(010) MoW₅ surface (space group #65), 4.5 Å film; DFT-LDA; DOS within ~0.2 eV of EF 0.984 states/eV per atom
(100) C54 TiGe₂ surface (space group #70), 7.4 Å film; DFT (PBE); DOS within ~0.2 eV of EF 0.808 states/eV per atom
V (space group Im-3m), (110) surface, 16.7 Å film; DFT (r2SCAN); DOS within ~0.2 eV of EF 1.553 states/eV per atom
(112̄0) Al₃CuCo surface (space group #156), 6.1 Å film; DFT (PBEsol); DOS within ~0.2 eV of EF 0.545 states/eV per atom
L10 CoNi (space group P4/mmm); DFT (PBEsol); DOS within ~0.2 eV of EF 1.120 states/eV per atom; mean magnitude of the group velocity on the Fermi surface 3.264 10⁵ m/s; spin polarization near EF -72.83 %; maximum atom-resolved spin moment 1.672 μB [lab value: CoNi (alloy, Fm-3m): ordered moment = 1.8 μB (for Co, neutron diffuse scattering)]
(100) Ni₂SrGe₂ surface (space group #139), 6.3 Å film; DFT (PBE); DOS within ~0.2 eV of EF 0.497 states/eV per atom
β1-NiZn (space group P4/mmm); PW91; DOS within ~0.2 eV of EF 0.295 states/eV per atom
ordered Sn₀.₅Ge₀.₅Se₂ (space group #10), 2D sheet, 2 layers; DFT-LDA (remark: doubtful); DOS within ~0.2 eV of EF 0.143 states/eV per atom
vulcanite (CuTe), 2D sheet, 3 layers; PBE+D3(BJ); DOS within ~0.2 eV of EF 0.329 states/eV per atom
WC-type MoN (space group P-6m2); DFT-LDA; DOS within ~0.2 eV of EF 0.556 states/eV per atom; mean magnitude of the group velocity on the Fermi surface 6.168 10⁵ m/s
Cu₃Co (space group #225); DFT (r2SCAN); DOS within ~0.2 eV of EF 0.440 states/eV per atom; mean magnitude of the group velocity on the Fermi surface 7.560 10⁵ m/s; spin polarization near EF -33.00 %; maximum atom-resolved spin moment 1.917 μB
(001) AuNi surface (space group #12), 12.9 Å film; vdW-DF-C09; DOS within ~0.2 eV of EF 1.279 states/eV per atom; spin polarization near EF -63.00 %; maximum atom-resolved spin moment 0.518 μB
(112̄0) PbTh surface (space group #166), 5.2 Å film; DFT (PBEsol); DOS within ~0.2 eV of EF 1.216 states/eV per atom
(112̄0) AlTi₃N₄ surface (space group #156), 8.0 Å film; DFT (PBE); DOS within ~0.2 eV of EF 0.408 states/eV per atom
(112̄0) TaTiSi₂ surface (space group #187), 8.7 Å film; DFT (PBEsol); DOS within ~0.2 eV of EF 0.663 states/eV per atom
HfZrSi2 (space group P21/c), (010) surface, 13.8 Å film; DFT (PBEsol); DOS within ~0.2 eV of EF 0.484 states/eV per atom